Calculations on Zn4InGaO7 (space group P63/mmc) (-2.4% biaxial strain in the (11-20) plane) with PBEsol yield a lowest zone-center optical phonon frequency (negative if imaginary) of 23.17 cm^-1. Calculations on strontium carbonate (space group R3m, rhombohedral) (-1% [1-100] uniaxial strain) with r2SCAN yield an average transverse strain of 0.367 %. With PET-OMAD-S (machine-learned potential), we obtain for SnMgTe2 (space group R-3m, rhombohedral) (under an applied pressure of 0.5 GPa) a lowest zone-center optical phonon frequency (negative if imaginary) of 48.72 cm^-1. Calculations on ZrBaN2 (space group P4/nmm, tetragonal) with DD-r²SCANH yield a calculated minimum direct energy gap of 2.254 eV. Experiment gives it a smallest direct gap of 1.99 eV (298 K, diffuse reflectance). With v2-sregTM, we obtain for AlGa2InSb4 (space group P-42m, tetragonal) an electron band mass of 0.04 mₑ. With r2SCAN, we obtain for Cu2ZnSiS4 (space group Pc) (+1.2% biaxial strain in the (100) plane) a static dielectric constant of 8.9. With OFR2, we obtain for SrYIn4 (space group I-4m2) an average DOS within approximately ±0.2 eV of the Fermi level of 0.589 states/eV per atom. Calculations on Na3TeO3F3 (space group R3, rhombohedral) (under an applied pressure of 12 GPa) with HSE06 yield a length of lattice vector a of 5.467 angstrom, a mass per unit volume of 4.382 g/cm³, an avg. NN distance rNN of 1.971 angstrom and a ΔV/V0 of -16.05 %. With PBEsol+SOC, we obtain for A15 AuV3 (space group Pm-3n, cubic) (biaxial ε∥ = +2.4%, (001) plane) (remark: doubtful: the average over energy may be far from the value at the Fermi level itself, and can even change the other way) an average DOS within approximately ±0.2 eV of the Fermi level of 1.824 states/eV per atom. With PET-MAD-S 1.6 (machine-learned potential), we obtain for Al2VNb (space group I4/mmm, tetragonal) an E_f of -0.28 eV per atom. With AM05, we obtain for ZrSiC2 (space group P3m1, trigonal) (biaxial ε∥ = +2.4%, (0001) plane) an average volume per atom of 13.4 Å³ per atom. With r2SCAN, we obtain for Ga3NP2 (space group I-4m2) (-2% uniaxial strain along [001]) a total energy per atom referenced to zero strain of 2.359 meV atom⁻¹ and a uniaxial stress (tension positive) of -2.134 GPa. With HSE06, we obtain for Cd2Be2S3Se (space group Amm2) a calculated VBM–CBM gap of 2.52 eV. With HSE06+BSE, we obtain for SnZn2Mg2GeO8 (space group C2/m, monoclinic) an index of refraction at 589 nm (excitons included) of 1.939. With HSE06, we obtain for RaMgPH (space group P3m1) an E_f of -0.80 eV per atom. Calculations on GaIn2Te3 (space group P-3m1, trigonal) (biaxial ε∥ = -2%, (0001) plane) with r2SCAN yield an average in-plane stress (σxx + σyy)/2 (tensile > 0) of -1.455 GPa.